- WC-type vanadium nitride(11-20) slab, 5.4 Å film: DFT-PBEsol E_vac − EF 4.14 eV [experiment: VN (Fm-3m): work function = 2.75 eV (thermionic emission)]
- AlCu(11-20) slab [R-3m], 6.9 Å film: DFT-PBEsol E_vac − EF 4.41 eV
- ordered W0.5Mo0.5Ge0.5Si1.5(010) slab [Amm2], 6.9 Å film: DFT-PBEsol E_vac − EF 4.40 eV
- Ag3SnP7 [P21/m], (010) surface, 5.5 Å film: r²SCAN+D3(BJ) E_vac − EF 5.41 eV
- MnFe2Co(110) slab [P4mm], 3.9 Å film: DFT-PBEsol E_vac − EF 4.70 eV
- Nb2WMo2(100) slab [C2/m], 6.5 Å film: DFT-PBEsol E_vac − EF 3.60 eV
- 6R-TaSe2 [R3m], sheet, 3 layers: PBE+D3(BJ) (remark: doubtful) E_vac − EF 4.71 eV [experiment: TaSe2 (P63/mmc): work function = 5.5 eV (film, 4 layers, in-situ ultraviolet photoemission)]
- Nb2AsP [Imm2], (100) surface, 8.4 Å film: optB88-vdW E_vac − EF 4.87 eV
- La2TeI2 [R-3m], free-standing 2D crystal, 2 layers: revPBE+D3(BJ) E_vac − EF 3.71 eV
- SnCdTe2(11-20) slab [R-3m], 6.5 Å film: DFT-PBE E_vac − EF 4.48 eV
- CoAs (cobalt arsenide) [Pnma], (010) surface, 5.2 Å film: r²SCAN+rVV10 (remark: doubtful) E_vac − EF 5.01 eV
- Cu, (001) film, about 11 Å thick, with Pd for the outermost Cu: optB86b-vdW E_vac − EF 5.37 eV
- FeB-type titanium monosilicide(100) slab [Pnma], 9.8 Å film: DFT-PBE E_vac − EF 3.00 eV
- orthorhombic manganese phosphide(001) slab [Pnma], 8.8 Å film: DFT-PBE E_vac − EF 4.93 eV
- ZrN (zirconium nitride), slab model of the (10-10) surface, about 8 Å thick, with Ta for the outermost Zr: DFT (LDA) E_vac − EF 4.04 eV
- ZnGeN2 (zinc germanium nitride) [R-3m], (10-10) surface, 5.2 Å film: DFT-PBEsol E_vac − EF 5.36 eV